Bi$_3$Cl$_{10}$Te$_2$ (P$\bar{1}$, #2) by r2SCAN+rVV10 → magnetization M 0.00 μB per atom
MgSn$_2$ (I4$_1$/amd, #141) by r2SCAN meta-GGA → volume 24.8 A^3/atom
As$_2$BaMn$_2$ (I4/mmm, #139) by r2SCAN+rVV10 → site magnetic moment (max.) 3.90 Bohr magnetons, saturation magnetisation μ_0M_s 0.00 T, energy advantage of parallel spin alignment over the best alternative arrangement -451 meV per magnetic atom [observed: ordered moment = 3.88 μB (tetragonal ThCr2Si2-type, for Mn, 10 K, neutron powder diffraction)]
OsS$_2$ (Pnnm, #58), temperature: 300, grain: 50 by Boltzmann equation in PET-MAD, on a structure that the potential relaxed and DFT didn't → direction-averaged lattice thermal conductivity at 300 K from the phonon BTE with a machine-learning interatomic potential 31.10 W m-1 K-1, lattice thermal conductivity along the most conductive direction at 300 K from the Boltzmann transport equation with a machine-learned potential 39.00 W m-1 K-1, lattice thermal conductivity along the least conductive direction at 300 K (BTE, machine-learned potential) 24.14 W m-1 K-1, ratio of largest to smallest principal lattice thermal conductivity at 300 K from the phonon Boltzmann equation with a machine-learnt potential 1.62, directionally averaged lattice thermal conductivity κ$_L$ of the isotopically pure crystal at 300 K from the phonon BTE with an ML potential 31.89 W m-1 K-1, average phonon linewidth as a percentage of frequency at 300 K from a BTE calculation with a machine learning potential (MLP) 0.5 %
GeMg$_3$N (Pm$\bar{3}$m, #221) by DFT (PBEsol) → volume 15.2 A^3/atom
IrBe3 (Pm-3n) by r2SCAN meta-GGA → D$_{calc}$ 9.21 g/cm3, energy relative to competing phases 254 meV atom⁻¹, density of states at the Fermi energy 0.42 per eV per atom
double perovskite LiO$_6$ReSr$_2$ (Fm$\bar{3}$m, #225) by r2SCAN meta-GGA → enthalpy of formation -2.57 eV per atom
AsOPa (P4/nmm, #129) by r2SCAN meta-GGA → enthalpy of formation -2.44 eV per atom
AsSTh$_2$ (R$\bar{3}$m, #166) by phonons alone in r2SCAN, at 300 K → mean free path of conduction electrons at 300 K with the r2SCAN meta-GGA 7.1 nm
H$_2$Pd$_3$Sr (R$\bar{3}$m, #166) by r2SCAN meta-GGA → D$_{calc}$ 7.98 g/cm3, energy relative to competing phases 30 meV atom⁻¹
B$_3$C$_4$CaN (P$\bar{6}$m2, #187) by HSE06 hybrid DFT → theoretical bandgap energy 1.90 eV
PoTe (P4/mmm, #123) by r2SCAN+rVV10 → enthalpy of formation 0.04 eV per atom